[r2SCAN+D3(BJ)] Br6CsHgY in P312, #149, under 3 GPa (remark: without LO-TO splitting): highest phonon wavenumber at q = 0 (without LO–TO splitting) = 217 cm^-1
[DFT-PBEsol] Ag2CdSiS2Se2 in Fmm2 (remark: without LO-TO splitting): highest phonon wavenumber at q = 0 (without LO–TO splitting) = 459 cm^-1
[DFT-r2SCAN] Ag4CaP2 in Cmmm, #65, ε_biax = +0.8% in the (001) plane (remark: without LO-TO splitting): highest phonon wavenumber at q = 0 (without LO–TO splitting) = 390 cm^-1
[DFT-PBEsol] half-Heusler BiCoZr, -1% axial strain in the [110] direction (remark: without LO-TO splitting): highest phonon wavenumber at q = 0 (without LO–TO splitting) = 227 cm^-1
[HSE06+D3(BJ)] Ga6SSe5 in P3m1, #156, under 6 GPa (remark: without LO-TO splitting): highest phonon wavenumber at q = 0 (without LO–TO splitting) = 364 cm^-1
[DFT-r2SCAN] Sr2CoO3 in Immm (remark: without LO-TO splitting): highest phonon wavenumber at q = 0 (without LO–TO splitting) = 539 cm^-1
[SevenNet-0+D3(BJ) (machine-learned potential)] LuNbO8Zr2 in I-4, #82 (remark: without LO-TO splitting): highest phonon wavenumber at q = 0 (without LO–TO splitting) = 752 cm^-1
[PET-OMat-S (machine-learned potential)] V3Mo5 in P4/mmm, at 8 GPa (remark: without LO-TO splitting): highest phonon wavenumber at q = 0 (without LO–TO splitting) = 310 cm^-1
[PET-OMat-S (machine-learned potential)] RbBaAs in P63/mmc (remark: without LO-TO splitting): highest phonon wavenumber at q = 0 (without LO–TO splitting) = 112 cm^-1
[HSE06+D3] Ga2SeS in P3m1 (remark: without LO-TO splitting): highest phonon wavenumber at q = 0 (without LO–TO splitting) = 344 cm^-1; vs observed: GaSe0.5S0.5 (alloy, layered hexagonal, P63/mmc): highest zone-centre phonon = 340 cm⁻¹ (Raman spectroscopy)
[SevenNet-0 (machine-learned potential)] GeIn2Ni3 in P6/mmm, #191 (remark: without LO-TO splitting): highest phonon wavenumber at q = 0 (without LO–TO splitting) = 246 cm^-1
[MACE-MPA-0 (machine-learned potential)] Al2KRbSi2 in P4mm, #99 (remark: without LO-TO splitting): highest phonon wavenumber at q = 0 (without LO–TO splitting) = 294 cm^-1
[PET-OMat-S (machine-learned potential)] La2RuGe in Amm2 (remark: without LO-TO splitting): highest phonon wavenumber at q = 0 (without LO–TO splitting) = 180 cm^-1
[r2SCAN+D3(BJ)] Al4TeSeS2 in R3m (remark: without LO-TO splitting): highest phonon wavenumber at q = 0 (without LO–TO splitting) = 471 cm^-1
[DFT-PBEsol] K2SeI4 in I4/mmm, +1.12% shear strain between [001] and [110] (remark: without LO-TO splitting): highest phonon wavenumber at q = 0 (without LO–TO splitting) = 156 cm^-1
[DFT-r2SCAN] AlNbO4 (aluminium niobate) in Pnc2, #30 (remark: without LO-TO splitting): highest phonon wavenumber at q = 0 (without LO–TO splitting) = 883 cm^-1
[optB86b-vdW] HgMg3Se4 in P-43m, #215 (remark: without LO-TO splitting): highest phonon wavenumber at q = 0 (without LO–TO splitting) = 294 cm^-1
[DFT-HSE06] Nb6PdW in I4/mmm, #139 (remark: without LO-TO splitting): highest phonon wavenumber at q = 0 (without LO–TO splitting) = 248 cm^-1
[rVV10] Se4Sn3Te2 in P-3m1, #164, +0.8% axial strain in the [11-20] direction (remark: doubtful: it relaxed to a cell whose proportions differ from the given one's by over 8%; without LO-TO splitting): highest phonon wavenumber at q = 0 (without LO–TO splitting) = 203 cm^-1
[DFT-PBEsol] CuGa3P2Te2 in P-4m2 (remark: without LO-TO splitting): highest phonon wavenumber at q = 0 (without LO–TO splitting) = 340 cm^-1
[DFT-HSE06] InAl3Sb4 in P3m1, +1% biaxial strain in the (11-20) plane (remark: without LO-TO splitting): highest phonon wavenumber at q = 0 (without LO–TO splitting) = 322 cm^-1
[DFT-PBEsol] CuPd2Sn4 in R-3m, #166, ε_biax = -1.6% in the (10-10) plane (remark: without LO-TO splitting): highest phonon wavenumber at q = 0 (without LO–TO splitting) = 238 cm^-1
[DFT-PBEsol] GaIn5N6 in P3m1, #156 (remark: without LO-TO splitting): highest phonon wavenumber at q = 0 (without LO–TO splitting) = 645 cm^-1
[EAM (force field)] CuPt3Ti4 in Pmmm, #47 (remark: without LO-TO splitting): highest phonon wavenumber at q = 0 (without LO–TO splitting) = 291 cm^-1
[PET-MAD-S 1.6 (machine-learned potential)] Al2In3NP4 in R3m, #160 (remark: without LO-TO splitting): highest phonon wavenumber at q = 0 (without LO–TO splitting) = 719 cm^-1
[r2SCAN+rVV10] PtSe2Te2Zr in P3m1, #156 (remark: without LO-TO splitting): highest phonon wavenumber at q = 0 (without LO–TO splitting) = 242 cm^-1
[HSE12s] Nb2Pd in Fmmm, +1% biaxial strain in the (100) plane (remark: doubtful: differences from other cells or methods may come from unequal k-meshes, smearings or other settings; without LO-TO splitting): highest phonon wavenumber at q = 0 (without LO–TO splitting) = 234 cm^-1
[DFT (LDA)] delafossite copper gallium oxide (remark: without LO-TO splitting): highest phonon wavenumber at q = 0 (without LO–TO splitting) = 733 cm^-1; vs observed: highest zone-centre phonon = 729 cm⁻¹ (rhombohedral delafossite, Raman spectroscopy)
[DFT-HSE06] Ba2BiO6Os in R-3, #148, -1.5% axial strain in the [1-100] direction (remark: not the ground state; doubtful: the cells may differ in a second way, such as a distortion that only some of them made, so their differences needn't come from the stated change; without LO-TO splitting): highest phonon wavenumber at q = 0 (without LO–TO splitting) = 756 cm^-1
[DFT-r2SCAN] alpha-tin (remark: without LO-TO splitting): highest phonon wavenumber at q = 0 (without LO–TO splitting) = 189 cm^-1; vs observed: Sn (alpha-Sn, diamond structure, Fd-3m): highest zone-centre phonon = 197 cm⁻¹ (film, Raman spectroscopy)
[DFT-PBEsol] Pb2SSe in C2/m, #12, ε_biax = -3% in the (001) plane (remark: without LO-TO splitting): highest phonon wavenumber at q = 0 (without LO–TO splitting) = 220 cm^-1
[DFT-PBEsol] Cu2InLaO4 in P-3m1, #164, (0001) plane strained biaxially by +3%, remaining dimensions unchanged (remark: without LO-TO splitting): highest phonon wavenumber at q = 0 (without LO–TO splitting) = 665 cm^-1